DFT results

Hg3S2Te (No. 119); r²SCAN; lowest zone-centre optic mode frequency (negative when imaginary): 11.74 1/cm
FrLiHgS2 (I-4m2); HSE12s; theoretical lowest direct band-gap energy E_dir: 2.086 eV
Na3Sr3P2Sb (P-62m); GGA-PBEsol; directional harmonic mean hole mass ⟨1/mh*⟩⁻¹: 0.357 m₀; Voigt–Reuss–Hill shear modulus: 28.18 GPa; modulus of elasticity (Hill average): 67.43 GPa; C11: 69.17 GPa; C12: 16.71 GPa
ZrZnSb2 (Amm2); PET-OMat-S (machine-learned potential); lowest zone-centre optic mode frequency (negative when imaginary): 64.31 1/cm
ScLu3Zr2 (No. 189); optB88-vdW; theoretical bandgap: 0.0 eV
BaZnS2 (No. 166); HSE06; calculated density: 2.994 g/cc; average nearest-neighbor distance: 2.384 Å; unit-cell edge length a: 4.871 Å; c-axis lattice parameter: 21.61 Å; average of the 2 shortest interatomic distances from the Zn site: 2.120 Å
BaTiTa2O8 (No. 164); GGA-PBEsol; theoretical lowest direct band-gap energy E_dir: 3.067 eV
Y3AgZn2 (No. 123); HSE06; atomic volume: 23 Å^3/atom
BaBi2O6 (No. 162); HSE06; theoretical lowest direct band-gap energy E_dir: 2.800 eV [expt.: optical gap = 2.6 eV (diffuse reflectance)]
fluorite-type SrCl2 (No. 225), -0.8% [110] uniaxial strain; evGW0@r²SCAN; theoretical bandgap: 8.2 eV [expt.: unstrained SrCl2 (Fm-3m): band gap = 7.5 eV (Cl K and L2)]
Zn2Y (No. 191); GGA-PBEsol; atomic volume: 19 Å^3/atom
NbVS3Te (No. 156); rVV10 (remark: without LO-TO splitting); top zone-centre optical mode: 366 1/cm